First-principles data

DFT-r2SCAN predicts that InSn2 (Pnnm) (remark: doubtful: it relaxed to a cell whose proportions differ from the given one's by over 8%) has a volume of 30.6 Å³/atom.

Stillinger-Weber (force field) gives ordered Cd0.75Zn0.25S0.5Te0.5 (P3m1) (at a pressure of 3 GPa) a volume of 26.4 Å³/atom.

DFT-r2SCAN predicts that MoPd4 (R-3m) ((0001) biaxial strain, ε = +1.5%) has a volume of 15.3 Å³/atom.

DFT (LDA) predicts that ZrTeS4 (C2/m) has a volume of 22.3 Å³/atom.

CHGNet 0.3.0 (machine-learned potential) gives MgMn3Se2Te2 (P3m1) (at 8 GPa) a volume of 20.6 Å³/atom.

PET-MAD-S 1.6 (machine-learned potential) predicts that Ba3La (P4/mmm) has a volume of 53.9 Å³/atom.

PET-OMat-S (machine-learned potential) gives rhombohedral elemental bismuth a volume of 36.7 Å³/atom. As measured, Bi (R-3m) has a volume of 35.39 Å³/atom (diffraction).

WC gives ordered Ba2In1.5Ga1.5Si (Imm2) a volume of 29.8 Å³/atom.